Experimentally, Ti3C2Si (P63/mmc) has a volume of 11.89 Å³/atom (diffraction). Calculations on Ti₃C₂Si MAX phase with HSE03 yield a V/N of 11.8 Å³ per atom. Calculations on Sn2GeSi5 (space group P3m1) with HISS (remark: doubtful) yield a calculated min. direct gap of 0.535 eV. With BEEF-vdW, we obtain for Cd3 S4 Se1 Zn2 (space group R3m, No. 160) ([11-20] axis strained by -1.5%, remaining dimensions unchanged) a calculated energy gap of 0.66 eV. With HSE12, we obtain for magnesium nitride (space group P6₃/mmc, No. 194) (-1.5% isotropic strain within the (0001) plane) a V/N of 12.1 Å³ per atom. Calculations on hydrogen bromide phase III (space group Cmc2₁, No. 36) (at 1 GPa) with rVV10 yield a lowest Γ-point phonon frequency excluding acoustic modes (imaginary reported as negative) of 55.17 1/cm. Calculations on C1 Ca2 F2 N2 (space group P-3m1, No. 164) with r²SCAN yield a V/N of 14.2 Å³ per atom. Calculations on Ba2 F2 Fe1 O2 (space group I4/mmm, No. 139) with r²SCAN (remark: without LO-TO splitting) yield a highest optical phonon frequency at Γ of 397 1/cm. With r2SCAN+D3(BJ), we obtain for MgZn4STe4 (space group I-4) a lowest Γ-point phonon frequency excluding acoustic modes (imaginary reported as negative) of 64.32 1/cm, a mean electronic dielectric constant ε∞ of 6.860, a directionally averaged long-wavelength refractive index of 2.619 and a linear birefringence (e-ray index minus o-ray index) of -0.010. With r²SCAN, we obtain for Mg3ZnSe4 (space group Amm2) a lowest Γ-point phonon frequency excluding acoustic modes (imaginary reported as negative) of 54.49 1/cm. With r²SCAN, we obtain for MgCdSeS (space group Pmm2) a mean separation ⟨d⟩ between selenium and its 6 closest neighbors of 2.735 Å. Calculations on dimanganese phosphide (space group P4/nmm, No. 129) with HSE (remark: not the ground state; doubtful) yield a G_VRH of 49.09 GPa, an isotropic Young's modulus in the Voigt–Reuss–Hill (VRH) scheme of 119.8 GPa, a C11 of 118.8 GPa, a C12 of 35.76 GPa, a C13 of 42.00 GPa and a C33 of 177.9 GPa. With r²SCAN, we obtain for Hf1 Nb2 O8 Sr1 (space group C2/m, No. 12) a highest Γ-point phonon frequency of the simulation cell of 917.7 1/cm. Calculations on Sr2TiPbO6 (space group Fm-3m) with GGA-PBEsol yield a calculated energy gap of 1.98 eV. Calculations on Cl1 Mg1 P1 Sr1 (space group P3m1, No. 156) with GGA-PBEsol yield a directionally averaged long-wavelength refractive index of 2.292 and a linear birefringence (e-ray index minus o-ray index) of -0.315. Calculations on Ga1 In1 O6 Sc2 (space group P-3m1, No. 164) (uniaxial [0001] strain of -3%) with HSE yield a unit-cell parameter a of 3.391 Å, a c lattice constant of 12.04 Å, a theoretical density of 5.130 g/cm3, a mean nearest-neighbour distance of 2.050 Å, a shortest O–neighbor distance in the first coordination shell of 1.958 Å and a d_max from O to its first coordination shell of 2.199 Å. Calculations on C1 Si2 Sn1 (space group Fmm2, No. 42) with GGA-PBEsol yield a lowest Γ-point phonon frequency excluding acoustic modes (imaginary reported as negative) of 133.6 1/cm. With r²SCAN, we obtain for O1 Sc4 (space group Pm-3m, No. 221) a free-carrier plasma energy averaged over all directions of 3.752 eV and a direction-averaged ρλ of 8.754 10⁻¹⁶ Ω m². Calculations on Ag1 As1 Te2 Tl2 (space group I-4m2, No. 119) with HSE yield a calculated energy gap of 0.00 eV. With HSEsol, we obtain for TaIr (space group P4/mmm) an electronic density of states near the Fermi level (within about 0.2 eV) of 0.593 states/eV per atom, a ⟨vF⟩ of 7.674 10⁵ m/s, a G_VRH of 126.6 GPa, an isotropic Young's modulus in the Voigt–Reuss–Hill (VRH) scheme of 335.4 GPa, a C11 of 504.1 GPa and a C12 of 207.8 GPa. With r2SCAN+rVV10, we obtain for InFeBr6 (space group P-1) (remark: doubtful: the result may have an error that comes from the set-up or the analysis) a largest atomic spin magnetic moment of 3.929 μ_B. With PBEsol+D3(BJ), we obtain for Be1 Hg1 S2 (space group Cm, No. 8) (remark: doubtful: it includes the strain energy of another functional's geometry) an E_form of -0.67 eV/atom. With AM05, we obtain for Ge1 Hf2 O8 Sn1 (space group C222, No. 21) a mean electronic dielectric constant ε∞ of 4.085 and a directionally averaged long-wavelength refractive index of 2.021. With r²SCAN, we obtain for GaGeO3 (space group P-31m) (-3.6% uniaxial strain along [11-20]) an E(ε) − E(0) of 11.83 meV per atom and a uniaxial stress (+ tensile, − compressive) of -8.309 GPa. Calculations on MgCdSi2P4 (space group I-4) with PET-MAD-S 1.6 (machine-learned potential) yield a lowest Γ-point phonon frequency excluding acoustic modes (imaginary reported as negative) of 93.32 1/cm. Calculations on magnesium thiogallate (space group Cmcm, No. 63) with r²SCAN (remark: doubtful) yield a harmonic average of the effective mass of holes over crystal directions of 0.619 m_e. With GGA-PBEsol, we obtain for In2SnPb (space group I-4m2) (+2% uniaxial strain along [010]) a V/N of 27.2 Å³ per atom. Calculations on Ba1 In2 (space group Fd-3m, No. 227) with MS-PBEl yield an E_form of -0.51 eV/atom. With GGA-PBEsol, we obtain for Cs1 K1 S1 Sb2 Se3 (space group P1, No. 1) a mean electronic dielectric constant ε∞ of 5.841 and a directionally averaged long-wavelength refractive index of 2.417. With GGA-PBEsol, we obtain for Fe2 Mn1 N1 Zn1 (space group P4/mmm, No. 123) an electronic density of states near the Fermi level (within about 0.2 eV) of 0.800 states/eV per atom, a spin polarization ratio near the Fermi energy of -11.41 %, a G_VRH of 118.8 GPa, an isotropic Young's modulus in the Voigt–Reuss–Hill (VRH) scheme of 303.7 GPa, a C11 of 404.9 GPa and a C12 of 124.4 GPa. With sX-LDA, we obtain for TiTe (space group I41md) a calculated energy gap of 0.00 eV. Calculations on CaGeBr4 (space group C2/m) with HSE yield a calculated min. direct gap of 3.580 eV. With TASK, we obtain for Al2 Mn1 S2 Se2 (space group P1, No. 1) a largest atomic spin magnetic moment of 4.468 μ_B.